Relaxed structures from a DFT study of interstitial Au in HfZrO4 (Cmmm)

They can include metastable forms and reference structures, such as a clean host or a free molecule. Learned potentials proposed many of the starting structures, and made any amorphous part.

A periodic cell (AuHf12O48Zr12, net moment 1 μB), relaxed in HSE06 with forces of up to 0.13 eV/Å left:
73
Lattice="6.855 -6.8707 0 -6.855 -6.8707 0 0 0 -9.7154" pbc="T T T"
O -1.331 -10.362 -9.674
Hf -3.422 -10.286 -9.708
O -2.117 -6.794 -9.684
O 4.779 -6.826 -9.671
O -1.29 -3.524 -9.682
Hf 0.017 -0.031 -9.709
O 0.048 -12.433 -8.103
Zr 0.064 -10.323 -8.106
O -3.418 -8.961 -8.116
O 3.42 -8.974 -8.128
O 0.025 -8.213 -8.129
Zr -3.447 -6.852 -8.097
Zr 3.38 -6.867 -8.102
O 0.012 -5.558 -8.075
O -3.416 -4.762 -8.075
O 3.398 -4.755 -8.102
Zr 0.039 -3.465 -8.097
O 0.013 -1.357 -8.116
Hf -3.386 -10.297 -6.498
O -1.307 -10.314 -6.521
O 1.358 -10.292 -6.467
Hf 3.46 -10.27 -6.49
O -4.781 -6.877 -6.479
O -2.107 -6.916 -6.497
Hf -0.015 -6.919 -6.491
O 2.086 -6.896 -6.468
O 4.753 -6.874 -6.521
Hf 6.829 -6.891 -6.5
O -1.302 -3.402 -6.498
O 1.373 -3.438 -6.478
O -0.066 -12.447 -4.906
Zr -0.011 -10.333 -4.878
O -3.417 -8.976 -4.859
O 3.482 -8.985 -4.858
O -0.034 -8.203 -4.856
Zr -3.454 -6.885 -4.887
Zr 3.454 -6.854 -4.876
O -0.052 -5.532 -4.927
O -3.361 -4.783 -4.923
O 3.517 -4.741 -4.906
Zr 0.041 -3.428 -4.886
O 0.008 -1.339 -4.859
O 2.11 -6.499 -3.35
O 1.329 -10.683 -3.342
O -1.334 -10.31 -3.257
Hf -6.829 -6.861 -3.264
O 4.779 -6.876 -3.258
O -2.124 -6.797 -3.276
Hf -0.08 -6.749 -3.288
Hf -3.332 -3.558 -3.281
O -1.285 -3.522 -3.277
Hf 3.42 -3.453 -3.265
O -4.759 -6.872 -3.242
O 1.348 -3.445 -3.242
Au 1.727 -8.584 -2.445
O -0.071 -12.452 -1.609
Zr -0.099 -10.396 -1.599
O -3.411 -8.978 -1.637
Zr -3.399 -6.897 -1.618
Zr 3.56 -6.787 -1.594
O 0.002 -5.531 -1.624
O -3.414 -4.786 -1.623
O 3.516 -4.735 -1.61
Zr -0.01 -3.418 -1.617
O 0.001 -1.338 -1.637
O 3.82 -9.009 -1.541
O -0.362 -8.183 -1.541
O 1.349 -10.354 -0.023
O -4.76 -6.88 -0.027
Hf -0.018 -6.847 -0.006
O 2.1 -6.834 -0.024
Hf -3.388 -3.469 -0.004
O 1.352 -3.438 -0.027

A periodic cell (AuHf12O48Zr12, charge -1), relaxed in HSE06:
73
Lattice="6.855 -6.8707 0 -6.855 -6.8707 0 0 0 -9.7154" pbc="T T T"
Hf -3.411 -10.241 -9.697
O -2.11 -6.862 -9.699
O -1.299 -3.506 -9.673
Hf -0.016 -0.043 -9.695
O -1.302 -10.284 -9.603
O 4.776 -6.899 -9.622
O 0.053 -12.43 -8.098
Zr 0.134 -10.32 -8.108
O 3.379 -9.001 -8.117
O -3.419 -8.937 -8.106
O 0.067 -8.215 -8.124
Zr 3.387 -6.876 -8.062
Zr -3.452 -6.843 -8.1
O 0.007 -5.579 -8.104
O -3.453 -4.783 -8.103
O 3.382 -4.763 -8.105
Zr 0.061 -3.491 -8.105
O 0.018 -1.37 -8.095
O -1.274 -10.261 -6.568
Hf -3.366 -10.279 -6.503
O -4.796 -6.909 -6.482
O -2.124 -6.905 -6.49
Hf -0.025 -6.935 -6.502
O 4.735 -6.924 -6.482
Hf 6.789 -6.887 -6.488
O -1.293 -3.469 -6.524
O 1.369 -3.455 -6.468
Hf -3.391 -3.437 -6.481
O 1.365 -10.295 -6.424
O 2.066 -6.923 -6.414
O 3.715 -4.788 -5.083
O -0.038 -12.432 -4.893
Zr -0.069 -10.312 -4.873
O 3.608 -9.046 -4.909
O -0.166 -8.197 -4.878
Zr -3.498 -6.983 -4.885
O 0.007 -5.531 -4.928
O -3.412 -4.832 -4.896
Zr 0.018 -3.391 -4.893
O 0.005 -1.331 -4.861
O -3.468 -9.051 -4.829
Zr 3.372 -6.867 -4.766
O 1.283 -10.536 -3.252
O -1.379 -10.377 -3.276
O -2.148 -6.856 -3.268
Hf -0.169 -6.683 -3.297
Hf 3.337 -3.769 -3.273
Hf -3.368 -3.565 -3.277
O -1.305 -3.587 -3.279
Hf 0.008 -13.717 -3.249
O -4.777 -6.884 -3.236
O 4.817 -6.949 -3.245
O 2.496 -5.698 -3.24
O 1.296 -3.36 -3.24
Au 1.797 -8.301 -2.769
O -3.453 -9.031 -1.663
O -0.082 -12.452 -1.587
Zr -0.188 -10.368 -1.606
O 3.734 -9.07 -1.58
O -0.294 -8.242 -1.572
Zr -3.438 -6.976 -1.61
Zr 3.529 -6.744 -1.608
O -0.017 -5.54 -1.618
O -3.412 -4.831 -1.631
Zr -0.041 -3.402 -1.619
O -0.017 -1.34 -1.622
O 3.795 -4.717 -1.439
O 1.342 -10.304 -0.105
O 1.352 -3.464 -0.051
O -4.776 -6.911 -0.021
Hf 0.007 -6.899 -0.028
O 2.103 -6.855 -0.025
Hf -3.407 -3.463 -0.034

A periodic cell (AuHf12O48Zr12, charge -2, net moment 1 μB), relaxed in HSE06 with forces of up to 0.21 eV/Å left:
73
Lattice="6.855 -6.8707 0 -6.855 -6.8707 0 0 0 -9.7154" pbc="T T T"
Hf 3.418 -3.484 -9.706
O -1.25 -3.434 -9.701
Au -1.965 -8.688 -8.154
O 0.147 -12.484 -8.118
Zr 0.117 -10.393 -8.12
O 3.445 -8.986 -8.122
O 0.319 -8.134 -8.117
Zr 3.349 -6.909 -8.119
Zr -3.697 -6.741 -8.117
O 0.1 -5.504 -8.119
O 3.477 -4.864 -8.121
O -3.42 -4.731 -8.12
Zr 0.368 -3.37 -8.115
O 2.297 -2.506 -8.115
O -0.055 -1.318 -8.122
O 1.411 -10.338 -6.467
O 4.76 -6.89 -6.517
Hf 6.809 -6.885 -6.477
Hf 0.021 -6.779 -6.496
O -2.071 -6.664 -6.457
Hf 3.427 -3.477 -6.544
Hf -3.322 -3.429 -6.49
O -1.25 -3.432 -6.541
O -1.274 -10.648 -6.38
O -4.781 -6.902 -6.417
O 2.122 -6.83 -6.439
O 1.359 -3.756 -6.287
O -0.013 -8.238 -4.963
Zr 0.021 -10.363 -4.896
O -3.364 -8.991 -4.936
O 3.492 -8.977 -4.892
Zr -3.352 -6.886 -4.882
Zr 3.481 -6.852 -4.87
O -3.394 -4.762 -4.865
Zr -0.035 -3.498 -4.871
O 0.01 -1.386 -4.913
O 0.063 -12.489 -4.826
O -0.005 -5.612 -4.782
O 3.469 -4.788 -4.827
Hf -3.414 -10.291 -3.265
O -1.304 -10.285 -3.262
O 1.372 -10.315 -3.266
Hf 3.417 -10.301 -3.261
O -2.052 -6.954 -3.26
Hf 0.04 -7.017 -3.258
O 2.126 -6.965 -3.265
O -4.707 -6.922 -3.264
O 4.817 -6.91 -3.262
O -1.354 -3.483 -3.261
O 1.352 -3.394 -3.264
Hf 0.08 -0.092 -3.261
O 0.074 -12.488 -1.701
Zr 3.479 -6.855 -1.656
O 0.006 -5.606 -1.742
O -3.404 -4.763 -1.664
O 3.464 -4.791 -1.705
Zr -0.035 -3.492 -1.656
Zr 0.024 -10.364 -1.626
O -3.37 -8.994 -1.595
O 3.491 -8.978 -1.633
O -0.013 -8.24 -1.557
Zr -3.353 -6.89 -1.639
O 0.012 -1.384 -1.61
O -1.274 -10.664 -0.152
O 1.354 -3.755 -0.231
O 1.411 -10.335 -0.054
O -4.781 -6.901 -0.101
O 2.123 -6.828 -0.084
O -2.065 -6.639 -0.078
O 4.758 -6.888 -0.01
Hf 6.808 -6.879 -0.049
Hf 0.023 -6.77 -0.034
Hf -3.319 -3.435 -0.038

A periodic cell (AuHf12O48Zr12, charge -3), relaxed in HSE06:
73
Lattice="6.855 -6.8707 0 -6.855 -6.8707 0 0 0 -9.7154" pbc="T T T"
Hf -3.336 -10.289 -9.71
O 4.74 -6.931 -9.66
O -2.164 -6.832 -9.662
Hf -0.039 -6.837 -9.714
O -1.258 -3.475 -9.665
O -1.272 -10.276 -9.641
O 0.056 -12.395 -8.097
Zr 0.106 -10.272 -8.098
O -3.426 -8.958 -8.096
O 3.423 -9.015 -8.093
O 0.028 -8.171 -8.101
Zr -3.512 -6.863 -8.099
Zr 3.378 -6.899 -8.094
O 0.01 -5.506 -8.099
O -3.479 -4.796 -8.097
O 3.394 -4.789 -8.096
Zr 0.1 -3.427 -8.097
O 0.026 -1.331 -8.095
O -1.275 -10.276 -6.559
Hf -3.338 -10.289 -6.483
O 4.738 -6.928 -6.528
Hf 6.78 -6.856 -6.473
O -2.169 -6.811 -6.544
Hf -0.044 -6.843 -6.487
Hf -3.377 -3.479 -6.461
O -1.26 -3.477 -6.525
O 1.383 -10.242 -6.403
O -4.811 -6.918 -6.446
O 2.049 -6.945 -6.428
O 1.388 -3.43 -6.444
O 3.657 -4.819 -5.063
O -0.446 -8.135 -5.043
O -0.046 -12.39 -4.921
O 3.738 -9.076 -4.948
Zr -3.453 -7.001 -4.885
O 0.001 -5.503 -4.868
O -3.346 -4.852 -4.883
Zr 0.022 -3.363 -4.872
Zr -0.025 -10.212 -4.8
O -3.43 -9.063 -4.824
Zr 3.382 -6.921 -4.774
O -0.005 -1.296 -4.841
Au 1.652 -8.508 -3.266
Hf 0.017 -13.586 -3.239
O 1.429 -10.82 -3.224
O -1.382 -10.48 -3.24
O -4.764 -6.904 -3.242
O -2.169 -6.867 -3.235
O 4.844 -6.868 -3.239
Hf -0.192 -6.747 -3.249
O 2.419 -5.81 -3.232
Hf 3.355 -3.868 -3.237
Hf -3.319 -3.576 -3.23
O -1.26 -3.538 -3.239
O 1.339 -3.361 -3.238
Zr -0.016 -10.217 -1.683
O -3.427 -9.064 -1.654
Zr 3.394 -6.923 -1.699
O -0.054 -12.393 -1.553
Zr -3.464 -7.001 -1.597
O -0.005 -5.505 -1.617
O -3.34 -4.853 -1.586
Zr 0.02 -3.365 -1.605
O -0.002 -1.297 -1.636
O 3.748 -9.078 -1.526
O -0.385 -8.147 -1.449
O 3.665 -4.818 -1.413
O 1.387 -10.245 -0.074
O 2.055 -6.941 -0.053
O -4.813 -6.915 -0.033
Hf 6.78 -6.858 -0.002
Hf -3.377 -3.475 -0.008
O 1.389 -3.432 -0.034

A periodic cell (AuHf12O48Zr12, charge -4, net moment 1 μB), relaxed in HSE06 with forces of up to 0.10 eV/Å left:
73
Lattice="6.855 -6.8707 0 -6.855 -6.8707 0 0 0 -9.7154" pbc="T T T"
O 4.743 -6.928 -9.655
O -1.244 -3.498 -9.65
O -1.274 -10.28 -9.634
O -2.18 -6.785 -9.634
O 0.068 -12.403 -8.097
Zr 0.1 -10.277 -8.098
O -3.435 -8.958 -8.097
O 3.447 -9.016 -8.096
O 0.004 -8.176 -8.098
Zr -3.544 -6.862 -8.097
Zr 3.381 -6.901 -8.096
O 0.016 -5.512 -8.095
O -3.49 -4.794 -8.097
O 3.393 -4.784 -8.096
Zr 0.125 -3.437 -8.097
O 0.039 -1.338 -8.097
O -1.275 -10.279 -6.561
O -2.179 -6.787 -6.563
Hf -3.329 -10.294 -6.477
O 2.04 -6.948 -6.457
O 4.742 -6.93 -6.538
Hf 6.78 -6.862 -6.468
Hf -0.052 -6.848 -6.481
Hf -3.364 -3.481 -6.465
O -1.245 -3.497 -6.543
O 1.397 -10.229 -6.424
O -4.811 -6.92 -6.427
O 1.393 -3.424 -6.436
O 3.631 -4.832 -5.063
O 3.839 -9.084 -4.97
O -0.536 -8.116 -5.035
O -0.054 -12.384 -4.942
Zr -3.419 -7.002 -4.877
O 0.003 -5.497 -4.88
O -3.36 -4.843 -4.886
Zr 0.008 -3.358 -4.871
Zr 0.012 -10.17 -4.795
O -3.43 -9.067 -4.821
Zr 3.368 -6.969 -4.782
O -0.002 -1.29 -4.832
Hf 0.021 -13.534 -3.24
O 1.388 -10.871 -3.243
O -1.376 -10.464 -3.24
Au 1.646 -8.531 -3.238
O -4.753 -6.91 -3.241
O 4.839 -6.857 -3.239
O -2.153 -6.815 -3.237
Hf -0.145 -6.75 -3.242
O 2.388 -5.865 -3.239
Hf 3.36 -3.896 -3.24
Hf -3.335 -3.546 -3.236
O -1.262 -3.548 -3.239
O 1.34 -3.381 -3.239
Zr 0.019 -10.169 -1.686
O -3.429 -9.066 -1.656
Zr 3.371 -6.97 -1.695
Zr -3.425 -7 -1.603
O 0.006 -5.497 -1.602
O -3.362 -4.842 -1.591
Zr 0.008 -3.358 -1.607
O 0.001 -1.29 -1.646
O -0.053 -12.384 -1.538
O 3.844 -9.085 -1.507
O -0.529 -8.12 -1.44
O 3.632 -4.832 -1.417
O 1.4 -10.23 -0.053
O -4.811 -6.919 -0.051
Hf -3.327 -10.294 -0.002
O 2.041 -6.949 -0.022
Hf 6.78 -6.86 -0.011
Hf -0.053 -6.844 -0.001
Hf -3.363 -3.48 -0.01
O 1.394 -3.426 -0.042

A periodic cell (AuHf12O48Zr12, charge -5), relaxed in HSE06 with forces of up to 0.16 eV/Å left:
73
Lattice="6.855 -6.8707 0 -6.855 -6.8707 0 0 0 -9.7154" pbc="T T T"
Hf 3.352 -10.286 -9.7
Hf -6.741 -6.797 -9.704
O 2.175 -7.164 -9.596
O 4.824 -6.8 -9.632
O -1.391 -3.457 -9.634
O 1.293 -3.188 -9.554
O -1.376 -10.182 -9.538
O -2.039 -7.052 -9.512
O 0.073 -5.519 -8.18
O 3.354 -4.797 -8.168
O 0.049 -12.36 -8.11
Zr 0.05 -10.228 -8.112
O -3.49 -9.023 -8.086
O 0.093 -8.181 -8.111
Zr -3.461 -6.955 -8.118
Zr 3.408 -6.898 -8.069
O -3.451 -4.788 -8.112
O -0.002 -1.275 -8.059
O 3.485 -9.015 -8.028
Zr -0.02 -3.405 -8.035
Hf -0.019 -13.659 -6.463
O -1.323 -10.363 -6.489
O 1.384 -10.338 -6.48
O -2.093 -6.857 -6.514
Hf 0.023 -6.859 -6.522
O -4.782 -6.841 -6.479
O 4.779 -6.773 -6.484
Hf -3.357 -3.497 -6.457
Hf 3.432 -3.488 -6.52
O 2.122 -6.808 -6.445
O -1.323 -3.496 -6.405
O 1.337 -3.511 -6.421
O -3.502 -8.952 -5.001
O 0.081 -8.222 -4.974
O -0.141 -1.337 -5.04
Zr 0.071 -10.319 -4.854
O 3.448 -8.982 -4.919
Zr -3.443 -6.849 -4.888
O -0.125 -5.582 -4.939
O 0.082 -12.458 -4.78
Zr 3.529 -6.833 -4.795
O -3.425 -4.752 -4.793
O 3.435 -4.721 -4.819
Zr 0.088 -3.51 -4.681
O -1.36 -10.111 -3.435
O -2.08 -7.121 -3.435
O 2.164 -7.136 -3.379
O 1.201 -2.408 -3.293
Hf 0.22 -0.345 -3.258
O 1.277 -10.294 -3.199
Hf 3.347 -10.187 -3.214
Hf -3.473 -10.092 -3.241
O 4.872 -6.958 -3.241
Hf -0.001 -6.89 -3.241
O -4.631 -6.793 -3.197
O -1.409 -3.324 -3.231
Au 1.65 -5.104 -2.155
O 0.09 -12.474 -1.664
Zr -0.402 -10.463 -1.633
O -3.327 -8.885 -1.581
O 3.473 -8.935 -1.571
O -0.068 -8.293 -1.63
Zr 3.6 -6.795 -1.557
Zr -3.004 -6.733 -1.611
O -1.054 -5.811 -1.622
O -3.472 -4.695 -1.624
O 4.421 -4.562 -1.644
Zr -0.056 -3.375 -1.577
O -0.135 -1.308 -1.463
O -4.673 -6.826 -0.061
Hf 0.084 -6.839 -0.141
Hf 3.337 -3.516 -0.126
O 1.279 -10.346 -0.044

A periodic cell (AuHf12O48Zr12, charge -3, net moment 2 μB), relaxed in HSE06 with forces of up to 0.15 eV/Å left:
73
Lattice="6.855 -6.8707 0 -6.855 -6.8707 0 0 0 -9.7154" pbc="T T T"
O -1.417 -10.315 -9.664
O 4.84 -6.86 -9.662
O 1.277 -10.624 -9.625
O 2.15 -6.544 -9.627
O -2.056 -6.671 -9.535
O -1.376 -3.628 -9.537
O 3.369 -8.954 -8.178
O 0.053 -8.219 -8.178
O -0.01 -12.46 -8.056
Zr 0.006 -10.328 -8.12
O -3.475 -8.948 -8.149
Zr -3.474 -6.813 -8.107
Zr 3.415 -6.845 -8.118
O 3.434 -4.713 -8.053
Zr 0.041 -3.491 -8.104
O 0.044 -1.357 -8.148
O 0.058 -5.57 -8.038
O -3.487 -4.731 -8.038
O -1.345 -10.28 -6.489
O 1.322 -10.25 -6.49
Hf -3.397 -10.223 -6.489
Hf 3.43 -10.231 -6.49
O -4.794 -6.882 -6.489
O -2.093 -6.932 -6.49
Hf -0.007 -6.942 -6.49
O 2.102 -6.923 -6.489
O 4.769 -6.895 -6.49
O -1.339 -3.371 -6.489
O 1.363 -3.419 -6.489
Hf -0.034 -0.077 -6.489
O -0.012 -12.462 -4.926
Zr 0.009 -10.328 -4.861
Zr -3.472 -6.814 -4.873
Zr 3.418 -6.845 -4.859
O 0.056 -5.571 -4.941
O -3.488 -4.731 -4.942
O 3.432 -4.714 -4.924
Zr 0.042 -3.491 -4.872
O 3.37 -8.956 -4.8
O -3.474 -8.947 -4.83
O 0.053 -8.219 -4.802
O 0.045 -1.356 -4.831
O 1.275 -10.634 -3.355
O -2.056 -6.668 -3.444
O 2.148 -6.554 -3.352
O -1.376 -3.626 -3.441
O -1.416 -10.315 -3.316
O 4.84 -6.86 -3.315
Hf -6.722 -6.85 -3.262
Hf 3.291 -3.456 -3.26
Hf 3.381 -10.346 -3.207
O -4.676 -6.88 -3.201
Hf 0.039 -6.832 -3.206
O 1.244 -3.423 -3.2
O -0.078 -12.435 -1.631
Zr -0.258 -10.362 -1.633
O 4.391 -9.205 -1.63
O -3.482 -9.001 -1.631
Au 1.704 -8.591 -1.632
O -0.979 -7.955 -1.633
Zr -3.014 -6.972 -1.633
Zr 3.675 -6.828 -1.63
O -0.086 -5.454 -1.632
O -3.34 -4.846 -1.631
O 3.506 -4.742 -1.633
Zr -0.418 -3.332 -1.631
O 0.051 -1.305 -1.632
Hf 3.382 -10.342 -0.056
O -4.675 -6.881 -0.064
Hf 0.04 -6.828 -0.057
O 1.245 -3.423 -0.062
Hf -6.723 -6.852 -0.002
Hf 3.29 -3.458 -0.004

A periodic cell (AuHf12O48Zr12, charge -5, net moment 2 μB), relaxed in HSE06 with forces of up to 0.16 eV/Å left:
73
Lattice="6.855 -6.8707 0 -6.855 -6.8707 0 0 0 -9.7154" pbc="T T T"
O 4.848 -6.876 -9.675
O -1.404 -3.408 -9.678
O -1.371 -10.116 -9.518
O 2.147 -7.295 -9.55
O -2.037 -7.035 -9.52
O 1.303 -2.992 -9.547
O 0.05 -12.364 -8.148
Zr 0.049 -10.218 -8.106
Zr -3.46 -6.935 -8.11
Zr 3.438 -6.889 -8.121
O 0.061 -5.497 -8.143
O -3.461 -4.788 -8.148
O 3.383 -4.786 -8.142
Zr 0.004 -3.395 -8.127
O -3.466 -8.99 -8.019
O 3.486 -9.032 -8.03
O 0.06 -8.161 -8.022
O -0.041 -1.251 -8.031
Hf -0.024 -13.628 -6.483
O -1.327 -10.361 -6.482
O 1.378 -10.317 -6.485
O -4.788 -6.837 -6.484
O -2.085 -6.792 -6.483
Hf 0.011 -6.802 -6.483
O 2.116 -6.823 -6.482
O 4.783 -6.827 -6.484
Hf -3.387 -3.527 -6.484
O -1.338 -3.455 -6.484
O 1.327 -3.459 -6.485
Hf 3.433 -3.482 -6.484
Zr 0.05 -10.217 -4.86
O -3.473 -8.992 -4.943
O 3.485 -9.032 -4.936
O 0.059 -8.162 -4.946
Zr -3.458 -6.935 -4.86
O -0.039 -1.25 -4.936
O 0.051 -12.364 -4.819
Zr 3.441 -6.89 -4.845
O 0.063 -5.497 -4.823
O -3.462 -4.788 -4.819
O 3.382 -4.786 -4.822
Zr 0.006 -3.394 -4.848
O -1.374 -10.119 -3.45
O 2.147 -7.288 -3.417
O -2.037 -7.04 -3.45
O 1.296 -2.991 -3.416
Hf 3.318 -10.27 -3.252
Hf -6.729 -6.881 -3.253
O 4.849 -6.872 -3.291
O -1.404 -3.407 -3.292
O 1.259 -10.306 -3.198
O -4.671 -6.846 -3.2
Hf 0.086 -6.843 -3.174
Hf 3.358 -3.438 -3.172
O 0.071 -12.425 -1.625
Zr -0.429 -10.383 -1.625
O 3.477 -8.992 -1.626
O -3.299 -8.877 -1.626
O -0.111 -8.277 -1.625
Zr 3.584 -6.892 -1.627
Zr -2.984 -6.77 -1.629
O -1.007 -5.778 -1.629
Au 1.722 -5.142 -1.624
O -3.482 -4.727 -1.626
O 4.449 -4.509 -1.625
Zr -0.143 -3.389 -1.628
O -0.031 -1.291 -1.626
O 1.261 -10.306 -0.05
O -4.672 -6.848 -0.051
Hf 0.085 -6.845 -0.078
Hf 3.363 -3.439 -0.077
Hf 3.319 -10.268 0.001
Hf -6.731 -6.883 0.001

A periodic cell (AuHf12O48Zr12, charge -4, net moment 3 μB), relaxed in HSE06:
73
Lattice="6.855 -6.8707 0 -6.855 -6.8707 0 0 0 -9.7154" pbc="T T T"
O -1.294 -10.243 -9.642
O 4.742 -6.943 -9.642
O -2.146 -6.837 -9.639
O -1.263 -3.475 -9.639
O 0.07 -12.421 -8.097
Zr 0.073 -10.307 -8.097
O 3.421 -8.998 -8.097
O -3.451 -8.949 -8.098
O 0.026 -8.189 -8.098
Zr 3.375 -6.881 -8.097
Zr -3.54 -6.841 -8.097
O 0.041 -5.535 -8.097
O -3.451 -4.781 -8.097
O 3.376 -4.766 -8.097
Zr 0.134 -3.475 -8.097
O 0.043 -1.367 -8.097
O -1.294 -10.244 -6.552
O 4.742 -6.945 -6.551
O -2.146 -6.841 -6.554
O -1.262 -3.477 -6.554
Hf -3.353 -10.273 -6.476
Hf -0.028 -6.883 -6.469
Hf 6.799 -6.913 -6.477
Hf -3.378 -3.433 -6.468
O 1.386 -10.239 -6.448
O -4.784 -6.926 -6.422
O 2.061 -6.945 -6.448
O 1.375 -3.39 -6.421
O -0.151 -12.368 -5.058
O 3.602 -4.818 -5.061
O 3.85 -9.072 -4.94
O -0.407 -8.116 -4.943
Zr -3.362 -7.02 -4.865
O 0.01 -5.466 -4.928
O -3.42 -4.851 -4.929
Zr -0.05 -3.296 -4.863
Zr 0.019 -10.237 -4.8
O -3.422 -9.07 -4.801
Zr 3.428 -6.946 -4.799
O 0.013 -1.248 -4.803
Hf 0.117 -13.309 -3.239
O 1.141 -11.29 -3.239
O -1.398 -10.428 -3.24
Au 1.721 -8.588 -3.237
O -4.712 -6.932 -3.239
O 4.848 -6.762 -3.239
O -2.095 -6.739 -3.24
Hf 0.001 -6.615 -3.24
O 2.317 -5.89 -3.24
Hf 3.33 -3.878 -3.24
Hf -3.423 -3.698 -3.24
O -1.316 -3.58 -3.24
O 1.303 -3.385 -3.239
Zr 0.017 -10.239 -1.678
O -3.422 -9.069 -1.676
Zr 3.429 -6.947 -1.679
O 0.013 -1.248 -1.676
Zr -3.36 -7.021 -1.614
O 0.01 -5.466 -1.551
O -3.418 -4.851 -1.55
Zr -0.052 -3.295 -1.615
O 3.851 -9.072 -1.538
O -0.41 -8.116 -1.535
O -0.152 -12.368 -1.42
O 3.602 -4.818 -1.419
O -4.783 -6.927 -0.057
O 1.375 -3.392 -0.057
Hf -3.353 -10.274 -0.002
O 1.386 -10.242 -0.031
Hf -0.028 -6.883 -0.011
O 2.061 -6.946 -0.029
Hf 6.8 -6.913 -0.002
Hf -3.379 -3.434 -0.011

A periodic cell (AuHf12O48Zr12, charge +5), relaxed in DD-RSH-CAM with forces of up to 0.14 eV/Å left:
73
Lattice="6.855 -6.8707 0 -6.855 -6.8707 0 0 0 -9.7154" pbc="T T T"
Hf -6.783 -6.907 -9.663
O -2.122 -6.805 -9.703
Hf -0.14 -6.688 -9.658
Hf -3.28 -3.594 -9.658
O -1.298 -3.477 -9.702
Hf 3.363 -3.375 -9.662
O -1.371 -10.305 -9.615
O 4.807 -6.848 -9.612
O 0.095 -12.329 -8.143
Zr -0.005 -10.212 -8.052
O 3.422 -9.019 -8.143
O 0.014 -8.134 -8.143
Zr -3.442 -6.922 -8.062
Zr 3.44 -6.941 -8.052
O 0.058 -5.493 -8.076
O -3.478 -4.788 -8.076
O 3.343 -4.823 -8.142
Zr 0.022 -3.359 -8.062
O -3.427 -9.007 -8.049
O 0.006 -1.273 -8.049
Hf 0.035 -13.612 -6.479
O -1.295 -10.291 -6.479
Hf 3.428 -10.294 -6.478
O 1.326 -10.218 -6.479
O -4.759 -6.861 -6.479
O -2.092 -6.87 -6.479
Hf 0.006 -6.858 -6.479
O 2.109 -6.934 -6.479
O 4.729 -6.861 -6.478
Hf 3.399 -3.539 -6.479
O -1.328 -3.411 -6.479
O 1.339 -3.42 -6.479
Zr -0.005 -10.21 -4.905
O -3.426 -9.008 -4.909
Zr -3.441 -6.923 -4.895
Zr 3.439 -6.94 -4.905
O 0.059 -5.493 -4.881
O -3.477 -4.788 -4.881
Zr 0.021 -3.359 -4.895
O 0.008 -1.274 -4.909
O 0.092 -12.329 -4.815
O 3.421 -9.018 -4.814
O 0.014 -8.134 -4.814
O 3.34 -4.822 -4.815
O -1.372 -10.304 -3.344
Hf -6.784 -6.907 -3.295
O -2.122 -6.804 -3.255
O 4.807 -6.847 -3.345
Hf -0.14 -6.688 -3.3
Hf -3.279 -3.593 -3.3
O -1.297 -3.476 -3.255
Hf 3.363 -3.375 -3.294
O -4.744 -6.9 -3.232
O 1.324 -3.38 -3.232
O 1.353 -10.03 -2.943
O 2.083 -7.122 -2.942
O -0.167 -12.459 -1.621
Zr -0.431 -10.509 -1.622
O -3.366 -8.978 -1.621
O 3.624 -8.964 -1.621
Au 1.718 -8.575 -1.622
O -0.188 -8.187 -1.621
Zr -3.457 -6.901 -1.621
Zr 3.869 -6.642 -1.621
O 0.009 -5.505 -1.621
O -3.428 -4.776 -1.621
O 3.594 -4.694 -1.621
Zr 0.037 -3.38 -1.621
O -0.055 -1.304 -1.621
O 1.353 -10.029 -0.301
O 2.084 -7.122 -0.3
O -4.744 -6.9 -0.01
O 1.324 -3.38 -0.009

A periodic cell (AuHf12O48Zr12, charge +4, net moment 1 μB), relaxed in DD-RSH-CAM with forces of up to 0.20 eV/Å left:
73
Lattice="6.855 -6.8707 0 -6.855 -6.8707 0 0 0 -9.7154" pbc="T T T"
Hf -3.477 -10.229 -9.668
Hf -6.78 -6.904 -9.667
O -2.109 -6.807 -9.698
Hf -0.115 -6.708 -9.665
Hf -3.315 -3.575 -9.654
O -1.299 -3.465 -9.698
O -1.366 -10.288 -9.609
O 4.811 -6.836 -9.64
O 0.077 -12.355 -8.123
Zr 0.046 -10.24 -8.069
O -3.422 -8.982 -8.058
O 3.423 -8.998 -8.14
O 0.037 -8.145 -8.146
Zr -3.437 -6.897 -8.061
Zr 3.463 -6.912 -8.064
O 0.06 -5.5 -8.08
O -3.436 -4.772 -8.059
O 3.364 -4.797 -8.141
Zr 0.024 -3.371 -8.064
O 0.024 -1.283 -8.058
Hf 0.03 -13.63 -6.475
O -1.285 -10.284 -6.463
Hf 3.446 -10.264 -6.47
O 1.347 -10.227 -6.465
O -2.078 -6.871 -6.483
Hf 0.016 -6.871 -6.487
O 2.116 -6.908 -6.492
O 4.747 -6.851 -6.494
O -4.749 -6.847 -6.474
Hf 3.433 -3.506 -6.483
O -1.315 -3.394 -6.475
O 1.356 -3.418 -6.483
Zr 0 -10.223 -4.894
O -3.417 -8.982 -4.899
Zr -3.416 -6.894 -4.894
Zr 3.416 -6.895 -4.888
O 0.044 -5.493 -4.899
O -3.453 -4.764 -4.877
Zr 0.045 -3.368 -4.896
O 0.03 -1.283 -4.9
O 0.099 -12.339 -4.816
O 3.425 -8.99 -4.812
O 0.04 -8.137 -4.817
O 3.385 -4.781 -4.835
O -1.348 -10.299 -3.318
Hf -3.467 -10.231 -3.29
Hf -6.77 -6.907 -3.29
O -2.093 -6.8 -3.26
O 4.829 -6.847 -3.348
Hf -0.077 -6.689 -3.304
Hf -3.278 -3.556 -3.292
O -1.283 -3.458 -3.26
O -4.724 -6.876 -3.234
O 1.34 -3.396 -3.23
O 2.143 -6.88 -3.106
O 1.367 -10.058 -2.948
Zr 3.833 -6.63 -1.651
O -0.151 -12.466 -1.626
Zr -0.372 -10.506 -1.591
O -3.378 -8.955 -1.622
O 3.647 -8.955 -1.621
Au 1.731 -8.568 -1.621
O -0.185 -8.181 -1.621
Zr -3.422 -6.878 -1.627
O 0.008 -5.504 -1.618
O -3.4 -4.761 -1.625
O 3.614 -4.67 -1.616
Zr 0.03 -3.387 -1.615
O -0.015 -1.309 -1.62
O 2.095 -7.078 -0.294
O 1.32 -10.255 -0.136
O -4.733 -6.869 -0.012
O 1.332 -3.389 -0.008
